We ran HSEsol on AgGaTe2 [I-42d] and found that its calculated least direct gap is 1.21 eV, its calculated band gap with spin-orbit coupling is 0.98 eV, its density is 6.05 g/cm³ and its energy above competing phases is -56 meV/atom. In the lab, AgGaTe2 (I-42d) shows a band gap of 1.32 eV, a band gap of 1.32 eV (chalcopyrite, direct) and a density of 6.05 g/cm³ (chalcopyrite, X-ray).
When titanium tantalum silicide (TiTaSi) [P4/nmm] is calculated with r²SCAN, the volume is 15.5 Å³ per atom.
When SmAl2Sn2 intermetallic [P-3m1] is calculated with r²SCAN, the volume is 25.8 Å³ per atom.
We ran r2SCAN linear response, mean field on V2NaHSe2 [C2/m] (transition: Néel) and found that its mean-field Néel temperature by linear response is 1618 K.
We ran DD-r2SCANH with spin-orbit coupling on ordered BiOI0.5Br0.5 [P4mm] and found that its excess of the least direct gap over the band gap by DD-r2SCANH is 0.26 eV.
We ran PBEsol+U+V (U and V by linear response) on grattarolaite (Fe3O3(PO4)) [R3m] (element: Fe) and found that its largest moment of an atom by PBEsol+U+V is 3.76 μB.
When NbSe2Cl2 [P-1] is calculated with PBE, the density is 3.84 g/cm³, the energy above competing phases is 12 meV/atom and the cohesive energy is 3.99 eV/atom.
We ran PBE on CaP2O3N2 [Pmc2_1] and found that its volume is 13.4 Å³ per atom.
When lutetium iridium boride (LuIr3B) [Pm-3m] is calculated with r²SCAN, the bulk modulus is 248 GPa.
When lithium molybdenum technetium oxide (Li7MoTc5O24) [Pmn2_1] is calculated with r²SCAN, the magnetic moment is 0.00 μB per atom.
We ran r²SCAN on Be2BO3Br [R-3c] and found that its bulk modulus is 94 GPa.
We ran r²SCAN on CsRbCr2F6 [P4/m] and found that its formation energy is -2.88 eV per atom.
When cobalt beryllium silicide (Co2Be9Si) [P-4m2] is calculated with r²SCAN, the formation energy is -0.22 eV per atom.
We ran r2SCAN+rVV10 on potassium sodium zinc germanide (KNaZnGe) [Pmmn] and found that its formation energy is -0.16 eV per atom.
We ran r2SCAN+rVV10 on MnNH [P4/nmm] and found that its magnetic moment is 0.00 μB per atom.
We ran r²SCAN on ThOs4As12 [Im-3] and found that its magnetic moment is 0.00 μB per atom.